Q: What does MS-PBEl give for ZrIn3 (I4/mmm)?
A: The V/N is 22.3 Å³ per atom.

Q: What does EAM (force field) give for PtPd (P-6m2)?
A: The V/N is 14.9 Å³ per atom.

Q: What does SCAN+rVV10 give for orthorhombic tridymite (SiO2) (C2221)?
A: The V/N is 14.4 Å³ per atom.
Experimentally, it has a volume of 15.08 Å³/atom (diffraction).

Q: What does DFT (PBEsol) give for Ca4CoCuAg2N2 (I4/mmm)?
A: The V/N is 17.9 Å³ per atom.

Q: What does AM05 give for K2NaVO8 (I-42m)?
A: The V/N is 13.5 Å³ per atom.

Q: What does r2SCAN+D4 give for Bi4Te4I3Cl (Cm)?
A: The V/N is 38.1 Å³ per atom.

Task: estimate the DFT (PBEsol) result for MgCdSSe (Pmm2) (-0.8% (010) biaxial strain).
Answer: V/N 25.1 Å³ per atom

Task: estimate the MACE-MPA-0 (machine-learned potential) result for Al3Y2GaN6 (P-6m2).
Answer: V/N 13.0 Å³ per atom